DFT results

Formula & Space group & Case & experiment & Functional & Remark & Result \\
\hline
AgAu$_{2}$Al & No. 8 & - & - & HISS+SOC & - & DOS near E$_{F}$ (about ±0.2 eV) 0.178 states/eV per atom; average band velocity magnitude at E$_{F}$ 11.68 10⁵ m/s \\
Fe$_{6}$Sn$_{3}$SiGe$_{2}$ & No. 71 & - & - & PBEsol & - & DOS near E$_{F}$ (about ±0.4 eV) 0.769 states/eV per atom; Voigt–Reuss–Hill shear modulus 25.13 GPa; E$_{Hill}$ 72.09 GPa; frequency of the highest optical mode at Γ in the computed cell 269.1 cm^-1; enthalpy of mixing ΔH$_{mix}$ from the Fm-3m end members Fe$_{2}$SnGe and Fe$_{2}$SnSi 3.763 meV/atom; ν$_{VRH}$ 0.434 \\
SbNS$_{2}$Cl$_{6}$ & No. 71 & at 2 GPa & SbNS2Cl6 (Immm) at ambient pressure: volume 26.22 Å³/atom (diffraction) & PET-OMat-S+D3(BJ) (machine-learned potential) & - & atomic volume 22.9 Å3/atom \\
Nb2O5 & Fdd2 & - & Nb2O5 (orthorhombic, Pbam): band gap 3.5 eV & PBEsol & - & calculated direct band gap 4.055 eV \\
RbScSnBr$_{6}$ & No. 149 & - & - & HSE06 & - & calculated bandgap energy 3.68 eV \\
FeCo2PdN & P4/mmm & +1.12% shear strain between [110] and [001] & - & OFR2 & - & total magnetic moment per atom 1.24 μ_B/atom \\
RbInSe & No. 63 & +2% uniaxial strain along [010] & - & vdW-DF2 & - & lowest zone-centre optic mode frequency (negative when imaginary) 24.57 cm^-1 \\
YRh$_{2}$NiB & No. 123 & +2% uniaxial strain along [100] & - & r2SCAN-L & - & DOS near E$_{F}$ (about ±0.2 eV) 0.070 states/eV per atom; strain energy 4.343 meV/atom; σ$_{uniaxial}$ (tensile > 0) 5.027 GPa \\
NaO3 & P21 & at 10 GPa & - & r²SCAN & doubtful: the cells may differ in a second way, such as a distortion that only some of them made, so their differences needn't come from the stated change & DOS near E$_{F}$ (about ±0.2 eV) 0.534 states/eV per atom \\
Fe2CoPd & C2/m & - & - & PBEsol+DMFT & - & largest persistent d-electron local moment in the paramagnet 2.317 Bohr magnetons; maximum instantaneous local moment of a d shell 2.643 Bohr magnetons \\
MgRuGa & No. 47 & +2.4% biaxial strain in the (100) plane & - & SG4 & - & calculated bandgap energy 0.00 eV \\
CaCu2GeS4 & I222 & - & - & PBEsol & - & heat of formation -0.77 eV/atom \\